SnNbSe4 [C2/m]; r²SCAN+rVV10 (remark: doubtful: two programs disagree under rev-vdW-DF2); computed band gap 0.0 eV
C4H4N6S2 [C2/c, monoclinic], at 4 GPa; DSH; computed band gap 6.0 eV
Pb2CdS2Se [Imm2, orthorhombic]; GW (G₀W₀@HSE06); computed band gap 1.3 eV
Cd3Zn2Te5 [I-4m2]; optB88-vdW; computed band gap 0.8 eV [experiment: Zn0.40Cd0.60Te (alloy, F-43m): band gap 1.84 eV (film, 4.5 K, exciton photoluminescence plus binding energy)]
Ba2LiAg3Al4 [P-4m2], on the lattice of Ba2LiAg3Sn4; PBEsol+D3(BJ); computed band gap 0.0 eV
BaGeTeO6 [P-6c2, hexagonal]; MN12-SX; computed band gap 5.0 eV
Pb5S2I6 [C2/m, monoclinic]; HSE06 hybrid DFT; computed band gap 2.5 eV [experiment: optical gap 2.0 eV (approximate value, reflection spectra)]
Sc3SnO2 [P6_3/mmc, hexagonal]; DFT-LDA; computed band gap 0.0 eV
SrAg2SnS4 [I222], -0.8% uniaxial strain along [010]; N12-SX; computed band gap 1.1 eV
HfAuAg [I4mm, tetragonal]; OFR2; computed band gap 0.0 eV
UIrGa5 [P4/mmm, tetragonal], +1.5% uniaxial strain along [100]; DFT-LDA; computed band gap 0.0 eV
Ni5S [C2/m, monoclinic]; HSE06 hybrid DFT; computed band gap 0.0 eV
V4SnC2Se [P-6m2, hexagonal]; HSE06 hybrid DFT; computed band gap 0.0 eV
C4H3BrN2 [P21/c], at 2 GPa; HSE06+D3(BJ); computed band gap 4.3 eV
Mg2MnWO6 [P2_1/c, monoclinic], spins alternating (001) planes; N12-SX; computed band gap 1.8 eV
In2Al3N5 [C2/m, monoclinic], +1% biaxial strain in the (001) plane; HSE06 hybrid DFT; computed band gap 3.3 eV
C2H18CdN2O12S2 [P-1], +0.8% biaxial strain in the (001) plane; DD-RSH-CAM; computed band gap 9.9 eV
ErCr2Ga2 [I4/mmm, tetragonal]; PBEsol+DMFT (remark: 4f levels left out); computed band gap 0.0 eV
SeS2 [P-3m1, trigonal]; HSE06+D3(BJ); computed band gap 1.1 eV
Mn3NbIn8 [P3m1, trigonal], at 10 GPa; DFT (PBEsol); computed band gap 0.0 eV
Pd2Co3Pt2Ni [I-4m2]; r²SCAN+rVV10; computed band gap 0.0 eV
Al3VO7 [R3m, rhombohedral], on the lattice of Ga3VO7; SCAN+rVV10; computed band gap 3.5 eV
stannite-type Cu2CdSiTe4, -4.5% biaxial strain in the (100) plane; HSE06 hybrid DFT; computed band gap 1.1 eV
Ge3Cl8 [F-43c], at 2 GPa; M05; computed band gap 5.6 eV